TlCu4Se3 in P4/mmm, #123
functional: r2SCAN+rVV10
net moment: 0.0 μB/atom

AlCr2SeCl7 in Cm, double counting: following, kelvin: 600
functional: PBEsol+DMFT at 600 K, paramagnetic
gap of the paramagnet by DMFT: 1.9 eV
paramagnet's largest lasting local moment along one axis by DMFT: 3.1 μB
largest instantaneous local moment along one axis by DMFT: 3.30 μB

Cs2NaCeF6 elpasolite
functional: r2SCAN+U
bulk modulus: 36 GPa

Mg3GaBN4 in P2/m, #10
functional: PBE
density: 3.12 g/cm³
energy above competing phases: 15 meV/atom
cohesive energy: 4.60 eV/atom

Te2Br in I4/mmm
functional: rev-vdW-DF2
computed band gap: 0.0 eV
measured: Te2Br (phase not stated): optical gap 0.6 eV (powder, diffuse reflectance)

CrVS4 in C2/m, #12
functional: r2SCAN
remark: the magnetic order is undecided
net moment: 0.5 μB/atom

PtSnSb in P213
functional: r2SCAN
density: 10.39 g/cm³
energy above competing phases: 75 meV/atom
cohesive energy: 4.24 eV/atom
states at Fermi level: 0.64 per eV per atom

KCu2VS4 in Ama2, #40
functional: r2SCAN
volume: 22 Å³/atom

InSb2Se4Br in C2/m
functional: r2SCAN+rVV10
computed band gap: 1.3 eV
measured: band gap 1.35 eV (UV-vis diffuse reflectance)

KCuF4 in I4/mcm, #140
functional: HSE06
computed band gap: 4.2 eV

Ag2Te in Pm-3m, #221
functional: PBE
volume: 98 Å³/atom
measured: Ag2Te (P21/c): volume 22.61 Å³/atom (diffraction)

Li3Cr3TiO8 in R-3m
functional: r2SCAN
energy of formation: -2.6 eV/atom